Simulation summary

DFT-PBEsol gives a slab model of the (010) surface of Nb₅Ni (~13 Å thick ({110} of the parent cubic lattice), outermost Nb replaced by V) a calculated E_gap of 0.00 eV.
DFT-HSE06 predicts that Nb₄Mo₃Cr [No. 123] has a calculated E_gap of 0.00 eV.
DFT-HSE06 predicts that Co2Hf3Si4 [C2/m] has a calculated E_gap of 0.00 eV.
DFT-HSE06 gives ZrIn₂Ga [No. 139] a calculated E_gap of 0.00 eV.
WC predicts that Ta₂WMn (110) [No. 123] (4.4 Å thick layer) has a calculated E_gap of 0.00 eV.
WC predicts that the (110) surface of RbKCdO2 [I4mm] (11.3 Å film) has a calculated E_gap of 1.70 eV.
DFT-HSE06 gives RuCo₄Si₅ (101) [No. 123] (11.1 Å thick layer) a calculated E_gap of 0.00 eV.
DFT-PBEsol predicts that ZrAg₄ (110) [No. 87] (18.5 Å thick layer) has a calculated E_gap of 0.00 eV.
HSE06+D3(BJ) predicts that a two-dimensional crystal of Bi₂Sb₃GaTe₉ [No. 8] (1-layer) has a calculated E_gap of 0.71 eV.
DFT (LDA) predicts that Y₂PdGa [No. 225] has a calculated E_gap of 0.00 eV.
revPBE0 predicts that BaSrCuSb [No. 216] has a calculated E_gap of 1.25 eV.
DFT-r2SCAN gives ordered HfZr₀.₅Ti₀.₅N (010) [No. 38] (11.2 Å thick layer) a calculated E_gap of 0.00 eV.
r2SCAN+SOC predicts that Pt₄Sn (100) [No. 87] (9.4 Å thick layer) has a calculated E_gap of 0.00 eV.
DFT-HSE06 predicts that Ti₄Ru₅Al (101) [No. 123] (6.0 Å thick layer) has a calculated E_gap of 0.00 eV.
DFT-HSE06 predicts that NpO₂ (110) [No. 225] (9.4 Å thick layer) has a calculated E_gap of 2.58 eV. In the lab, NpO2 (Fm-3m) shows an optical gap of 2.85 eV (give or take 0.1, at room temperature, by optical absorption, on an epitaxial film).
DFT-r2SCAN gives Ba₂CuO₄ (001) [No. 139] (19.1 Å thick layer) a calculated E_gap of 0.00 eV.
HSEsol predicts that a slab model of the (101̄0) surface of CdO (roughly 13 Å in thickness, outermost O sites occupied by Se) has a calculated E_gap of 0.00 eV.
PBEsol+DMFT predicts that La₃Pt₂NiSn₃ [No. 189] has a calculated E_gap of 0.00 eV.
DFT-PBEsol gives Mg₂Hf₂Ti (110) [No. 139] (6.4 Å thick layer) a calculated E_gap of 0.00 eV.
DFT-HSE06 gives the (010) surface of Ba2PdPH [P21/m] (6.6 Å film) a calculated E_gap of 1.39 eV.
MGGAC gives CePd₂Al₃In₅ [No. 8] a calculated E_gap of 0.00 eV.
DFT-HSE06 gives the (101) surface of CaSc4Zn5 [P4/mmm] (9.9 Å film) a calculated E_gap of 0.00 eV.
HISS gives SrTa2O6 [P-31m] a calculated E_gap of 6.91 eV. As measured, SrTa2O6 (Pnma) has a band gap of 4.4 eV (powder, diffuse-reflection absorption spectroscopy).
DFT-HSE06 gives YTaO₄ [No. 109] a calculated E_gap of 4.90 eV. In the lab, YTaO4 (phase not stated) shows an optical gap of 5.2 eV (luminescence excitation spectrum).
DFT-HSE06 gives the (110) surface of Ta3Si [I-4] (14.4 Å film) a calculated E_gap of 0.00 eV. In the lab, bulk Ta3Si (A15, Pm-3n) shows a band gap of 0 eV (a metal, no gap).
DFT-HSE06 predicts that ordered Ga₀.₅Al₀.₁₂₅In₀.₃₇₅As₀.₇₅Sb₀.₂₅ [No. 8] has a calculated E_gap of 0.56 eV.
DFT-HSE06 predicts that SrIrIn₂Ga₂ (001) [No. 51] (21.8 Å thick layer) has a calculated E_gap of 0.00 eV.
DFT-PBEsol predicts that a (110) film of SrCaPtAu (about 8 Å thick, with Ag for the outermost Au) has a calculated E_gap of 0.00 eV.
DFT-HSE06 predicts that PtSeTe [No. 11] has a calculated E_gap of 0.00 eV.
OFR2 gives Pd5Ni7 [Cmmm] a calculated E_gap of 0.00 eV.
DFT (LDA) gives ordered Ba₀.₅Ca₀.₅As (112̄0) [No. 187] (9.5 Å thick layer) a calculated E_gap of 0.00 eV.
DFT-HSE06 gives Fe₂PdNi₆ (001) [No. 12] (14.3 Å thick layer) a calculated E_gap of 0.00 eV.